Simulation summary

Compound  Symmetry  Case  Functional  Remark  Result  measured
VTi3Si2Ge2  Pmmm  -  DFT (r2SCAN)  -  ΔHf -0.41 eV/atom  -
Zn5Cd2Te7  R3m, No. 160  -  DFT-PBEsol  -  calculated bandgap 0.83 eV  -
AgPdSr  P-6m2, No. 187  -  DFT (r2SCAN)  -  ΔHf -0.41 eV/atom  -
Fe3Ir3CrV  P-6m2, No. 187  -  DFT-PBEsol  doubtful  lowest optical phonon frequency at Γ (imaginary shown as negative) 109.2 cm⁻¹  -
TiSi3C4  Amm2  -1% biaxial strain in the (001) plane  mBEEF  -  V/N 10.8 A^3/atom  -
Al2GaZnAg  I4mm, No. 107  -  DFT-PBEsol  -  calculated bandgap 0.00 eV  -
InGa5As3Sb3  P3m1  +2.4% biaxial strain in the (0001) plane, other dimensions held  DFT (r2SCAN)  -  mean nearest-neighbor separation 2.589 Å; minimum first-shell coordination distance d_min of In 2.662 Å; longest In–X distance (X = first-shell neighbor) 2.667 Å  -
PbSnGe2  Pmc2_1, No. 26  -  DFT (r2SCAN)  -  bulk modulus K 48 GPa  -
In4AlSb5  R3m  -  DFT (r2SCAN)  -  electron effective mass m* 0.02 m_e  -
Mg2HgCd2S5  R3m, No. 160  -  DFT (r2SCAN)  -  V/N 24.4 A^3/atom  -
SrLa2SnO6  R-3  -1.5% uniaxial strain along [11-20]  DFT-PBEsol  -  lowest optical phonon frequency at Γ (imaginary shown as negative) 111.2 cm⁻¹; average high-frequency dielectric constant 4.371; directionally averaged long-wavelength refractive index 2.091  -
SnSr2O2SeS  Cm, No. 8  -  SevenNet-l3i5 (machine-learned potential)  -  polycrystalline transverse sound velocity 2.069 km s⁻¹; θD^el 248.3 K  -
H2Mg2O3  P-3m1, No. 164  -  HSE06+D3(BJ)  -  lowest optical phonon frequency at Γ (imaginary shown as negative) 155.4 cm⁻¹  -
AgAuZnSiSe4  I-4  -  r²SCAN-L  -  V/N 24.3 A^3/atom  -
stannite-type ZnAg2GeS4  -  -  MACE-MPA-0 (machine-learned potential)  without LO-TO splitting  highest-frequency Γ mode without LO–TO splitting 330 cm⁻¹  -
FeRuZrGe  F-43m, No. 216  -  r²SCAN+rVV10  doubtful  electron effective mass m* 0.78 m_e  -
TiCuB  Cmcm  -  r²SCAN+D3(BJ)  -  V/N 10.6 A^3/atom  -
Sb3GaSeS3Te2  Cm  -  PET-OMAD-S+D3(BJ) (machine-learned potential)  -  Poisson's ratio (Voigt–Reuss–Hill average) 0.324  -
Al3Co4La  R-3m, No. 166  -  hybrid DFT (HSE06)  -  DOS near EF (about ±0.2 eV) 0.490 states/eV per atom; GH 37.81 GPa; E_VRH 102.8 GPa; C11 228.0 GPa; C12 101.1 GPa; C13 73.57 GPa  -
K3RbN4F2  Cm, No. 8  -  PET-MAD-S 1.6 (machine-learned potential)  -  V/N 19.1 A^3/atom  -
ZnSiN2  R-3m, No. 166  +1.5% strain along [0001], no Poisson relaxation  DFT (r2SCAN)  -  mean nearest-neighbor separation 1.994 Å; minimum first-shell coordination distance d_min of Zn 2.220 Å; longest Zn–X distance (X = first-shell neighbor) 2.220 Å  -
Al2CuTa  P4/mmm, No. 123  -  DFT-PBEsol  -  θD^el 448.1 K  -
PtCaN  P4_2/mmc, No. 131  under biaxial strain of +3% in the (110) plane  PET-MAD-S 1.6 (machine-learned potential)  without LO-TO splitting  highest-frequency Γ mode without LO–TO splitting 864 cm⁻¹  -
PdZr3  Pm-3n, No. 223  -  PET-OMat-S (machine-learned potential)  -  lowest optical phonon frequency at Γ (imaginary shown as negative) 73.58 cm⁻¹  -
Nb7V  I4/mmm  -  PET-MAD-S 1.6 (machine-learned potential)  -  lowest optical phonon frequency at Γ (imaginary shown as negative) 96.13 cm⁻¹  -
ZrCs2Cl6  P-3m1, No. 164  uniaxial strain ε = +0.5% along [1-100]  DFT (r2SCAN)  -  lowest optical phonon frequency at Γ (imaginary shown as negative) 43.32 cm⁻¹  -
Nb3Rh  Pm-3n  -1% biaxial strain in the (111) plane  hybrid DFT (HSE06)  -  lowest optical phonon frequency at Γ (imaginary shown as negative) 112.2 cm⁻¹  -
PbSn2Si  P3m1, No. 156  -  DFT (LDA)  -  DOS near EF (about ±0.2 eV) 0.198 states/eV per atom  -
C5N4  R3c, No. 161  -  PBEsol+D3(BJ)  -  ΔHf 0.75 eV/atom  -
orthorhombic NiGe  Pnma  -  MACE-MPA-0 (machine-learned potential)  -  lowest optical phonon frequency at Γ (imaginary shown as negative) 96.02 cm⁻¹  -
ZnS  P6_3mc, No. 186  uniaxial strain ε = -0.5% along [1-100]  Stillinger-Weber (force field)  -  V/N 19.7 A^3/atom  unstrained ZnS (16-layer polytype, P63mc): volume 19.78 Å³/atom (diffraction)
NbIrGe  P-6m2  -  hybrid DFT (HSE06)  -  calculated bandgap 0.00 eV  -